Simulation summary

AlInO3 (space group P63/mmc, No. 194) by DFT (PBEsol) -> density 5.767 g/cc, ⟨d_NN⟩ 1.940 Å, unit-cell edge length a 3.256 Å, cell length c 11.91 Å, average distance from the Al site to its 5 nearest neighbors 1.881 Å
CsK2 (space group P63/mmc, No. 194) by DFT (LDA) -> density 1.558 g/cc
fluorite zirconium dioxide by DFT (PBEsol) -> density 6.290 g/cc, ⟨d_NN⟩ 2.194 Å, unit-cell edge length a 5.067 Å, average distance from the Zr site to its 8 nearest neighbors 2.194 Å [expt.: density 5.89 g/cm³ (cubic, single crystal), a = 5.09 Å (fluorite, 298 K)]
ZrNbC2 (space group R-3m) by DFT (PBEsol) -> density 7.354 g/cc, ⟨d_NN⟩ 2.256 Å, unit-cell edge length a 3.210 Å, cell length c 15.80 Å, average distance from the Zr site to its 6 nearest neighbors 2.310 Å
SnSiO4 (space group F-43m) by DFT (PBEsol) -> density 2.603 g/cc, ⟨d_NN⟩ 1.664 Å, unit-cell edge length a 8.132 Å, average distance from the Sn site to its 4 nearest neighbors 1.906 Å
IrBi3 (space group Im-3) by DFT (r2SCAN) -> density 11.83 g/cc, ⟨d_NN⟩ 2.728 Å, unit-cell edge length a 9.726 Å, average distance from the Bi site to its 4 nearest neighbors 2.921 Å
CeZnSbO (space group P4/nmm) by DFT (LDA) -> density 7.470 g/cc, ⟨d_NN⟩ 2.507 Å, unit-cell edge length a 4.061 Å, cell length c 9.254 Å, average distance from the Ce site to its 4 nearest neighbors 2.332 Å [expt.: a = 4.199 Å (293 K, Guinier powder X-ray diffraction)]
half-Heusler ScNiSb by DFT (PBEsol) -> density 6.806 g/cc, ⟨d_NN⟩ 2.614 Å, unit-cell edge length a 6.037 Å, average distance from the Sc site to its 4 nearest neighbors 2.614 Å [expt.: a = 6.065 Å (MgAgAs type (half-Heusler))]
IrRu3Si4 (space group Pm) by DFT (PBEsol) -> density 9.431 g/cc, ⟨d_NN⟩ 2.429 Å, unit-cell edge length a 5.732 Å, cell parameter along the b axis 2.943 Å, cell length c 6.343 Å, lattice parameter β (conventional cell) 90.25 degrees
LiHgPO4 (space group Pnma, No. 62) by DFT (PBEsol) -> density 5.939 g/cc, ⟨d_NN⟩ 1.731 Å, unit-cell edge length a 10.99 Å, cell parameter along the b axis 6.404 Å, cell length c 4.805 Å, average distance from the Hg site to its 6 nearest neighbors 2.369 Å
rutile tungsten dioxide (space group P42/mnm, No. 136) by DFT (PBEsol) -> density 10.87 g/cc, ⟨d_NN⟩ 1.967 Å, unit-cell edge length a 4.965 Å, cell length c 2.674 Å, average distance from the W site to its 6 nearest neighbors 2.017 Å [expt.: WO2 (P21/c): density 11.05 g/cm³]
GaAl3N4 (space group P-43m), +2% biaxial strain in the (001) plane by DFT (PBE) -> density 3.860 g/cc, ⟨d_NN⟩ 1.926 Å, minimum first-shell distance around N 1.918 Å, longest N–X distance (X = first-shell neighbor) 1.980 Å, relative change in the (001) interplanar spacing -2.185 %